Computed values

[optPBE-vdW] Sr₂Zn₄Ga₃Sn (space group P-4m2, No. 115), (110) biaxial strain, ε = +1.2%: mean density of states in a window of roughly ±0.2 eV centred on E_F = 0.358 states/eV per atom
[CHGNet 0.3.0 (machine-learned potential)] CsCNS (space group Pbcm, No. 57): average volume per atom = 28.4 Å³/atom [expt.: CsCNS (Pnma): volume 26.31 Å³/atom (diffraction)]
[hybrid DFT (HSE06)] Sc₂Te₃ (space group Fddd, No. 70), under +2.4% shear between [100] and [001]: calculated direct band gap = 0.685 eV, strain energy per atom = 1.539 meV atom⁻¹, tangential stress = 0.683 GPa
[DFT (r2SCAN)] RbKNaP (space group P6₃mc, No. 186): average volume per atom = 32.2 Å³/atom
[hybrid DFT (HSE06)] Cs₄KCuO₂S (space group P4/mmm, No. 123): calculated direct band gap = 2.202 eV
[MACE-MPA-0 (machine-learned potential)] Dy₆Al₂O (space group Fm-3m, No. 225): Voigt–Reuss–Hill shear modulus = 38.98 GPa, E_Hill = 98.02 GPa, elastic stiffness coefficient c11 = 113.2 GPa, elastic stiffness coefficient c12 = 44.43 GPa, elastic stiffness coefficient c44 = 42.40 GPa, Poisson's ratio (Voigt–Reuss–Hill average) = 0.257
[DFT (r2SCAN)] LuMnAl (space group Imma, No. 74): total magnetic moment per atom = 0.00 μB/atom
[PET-OMat-S (machine-learned potential)] LaMnSbO6 (space group P312): average volume per atom = 13.6 Å³/atom